Calculated properties

Crystal; Symmetry; Case; Method; Result; observed
Sr3O2S; P-3m1, #164; -; DFT-PBEsol; "unit-cell edge length a 3.810 Å; c 9.454 Å; crystallographic density Dx 4.567 g/cm3; mean nearest-neighbour distance 2.668 Å"; -
ordered CdTe0.5Se0.5; Cm, #8; -; DFT-r2SCAN; "unit-cell edge length a 16.59 Å; b 4.501 Å; c 7.750 Å; crystallographic density Dx 5.596 g/cm3; mean nearest-neighbour distance 2.711 Å; conventional unit cell angle β 117.8 deg"; -
Ga2S2Te; I4_1md, #109; -; DFT-PBE; "unit-cell edge length a 7.225 Å; c 10.35 Å; crystallographic density Dx 4.071 g/cm3; mean nearest-neighbour distance 2.377 Å"; -
Ti3NbCo12; Cmmm, #65; at 5 GPa; DFT-PBEsol; "unit-cell edge length a 7.025 Å; b 9.946 Å; c 4.971 Å; crystallographic density Dx 9.023 g/cm3; mean nearest-neighbour distance 2.467 Å; shortest Co nearest-neighbour distance 2.464 Å"; -
TiSi2-type titanium digermanide; -; +1.5% uniaxial strain along [010]; DFT-PBEsol; "unit-cell edge length a 4.986 Å; b 8.655 Å; c 8.724 Å; crystallographic density Dx 6.814 g/cm3; mean nearest-neighbour distance 2.610 Å; shortest Ge nearest-neighbour distance 2.610 Å"; "TiGe2 (Fddd): a = 8.611, b = 5.031, c = 8.789 Å (powder XRD, on the paper's own axes); unstrained TiGe2 (TiSi2 type, Fddd): density 6.69 g/cm³ (X-ray)"
NaMoO3; R-3c; +1% biaxial strain in the (0001) plane; DFT-PBEsol; "unit-cell edge length a 5.496 Å; c 13.26 Å; crystallographic density Dx 4.795 g/cm3; mean nearest-neighbour distance 2.083 Å; shortest Mo nearest-neighbour distance 1.935 Å; longest Mo bond length in the first coordination shell 1.935 Å"; -
ordered ScAl0.5Ga0.5O3; Cm, #8; -; DFT-PBEsol; "unit-cell edge length a 12.70 Å; b 3.140 Å; c 5.892 Å; crystallographic density Dx 4.084 g/cm3; mean nearest-neighbour distance 1.859 Å; conventional unit cell angle β 102.1 deg"; -
ordered PbSe0.5Te0.5; P4mm, #99; +1% uniaxial strain along [001]; DFT-r2SCAN; "unit-cell edge length a 4.497 Å; c 6.520 Å; crystallographic density Dx 7.820 g/cm3; mean nearest-neighbour distance 3.026 Å; shortest Te nearest-neighbour distance 3.143 Å; longest Te bond length in the first coordination shell 3.377 Å"; -
TiCr2Ge6; C222, #21; -3% biaxial strain in the (001) plane; DFT-PBE; "unit-cell edge length a 4.682 Å; b 8.063 Å; c 6.763 Å; crystallographic density Dx 7.644 g/cm3; mean nearest-neighbour distance 2.593 Å; shortest Ge nearest-neighbour distance 2.569 Å"; -
SrPbAsI; Pmm2, #25; at 1 GPa; DFT-PBEsol; "unit-cell edge length a 4.249 Å; b 5.013 Å; c 7.990 Å; crystallographic density Dx 4.846 g/cm3; mean nearest-neighbour distance 2.902 Å; shortest I nearest-neighbour distance 3.149 Å"; -
PdCoSe2; R-3m, #166; -; DFT-PBE; "unit-cell edge length a 3.390 Å; c 22.42 Å; crystallographic density Dx 7.218 g/cm3; mean nearest-neighbour distance 2.375 Å; shortest Pd nearest-neighbour distance 2.417 Å; longest Pd bond length in the first coordination shell 2.417 Å"; -
10H-silicon carbide; P3m1, #156; -; DFT-PBEsol; "unit-cell edge length a 3.080 Å; c 25.20 Å; crystallographic density Dx 3.216 g/cm3; mean nearest-neighbour distance 1.886 Å; shortest interatomic distance involving Si 1.885 Å"; "a = 3.08, c = 25.18 Å (10H); SiC (moissanite (hexagonal), P63mc): density 3.2 g/cm³"
ordered InP0.2As0.8; R3m, #160; -; DFT-PBEsol; "unit-cell edge length a 4.277 Å; c 52.31 Å; crystallographic density Dx 5.439 g/cm3; mean nearest-neighbour distance 2.607 Å; shortest As nearest-neighbour distance 2.625 Å; longest As bond length in the first coordination shell 2.637 Å"; -
SnSc2HfO6; P4/mmm; at 6 GPa; DFT-PBE; "unit-cell edge length a 3.878 Å; c 8.161 Å; crystallographic density Dx 6.538 g/cm3; mean nearest-neighbour distance 2.121 Å; average nearest-neighbor distance at the 6-coordinate Sc site 2.003 Å"; -
LaNi4Cu; P-6m2, #187; -; DFT-PBEsol; "unit-cell edge length a 4.960 Å; c 3.931 Å; crystallographic density Dx 8.668 g/cm3; mean nearest-neighbour distance 2.501 Å"; -
GeSi3O8; P-4m2; at 9 GPa; DFT-PBE; "unit-cell edge length a 5.251 Å; c 7.477 Å; crystallographic density Dx 2.294 g/cm3; mean nearest-neighbour distance 1.594 Å; shortest Ge nearest-neighbour distance 1.687 Å; longest Ge bond length in the first coordination shell 1.687 Å"; -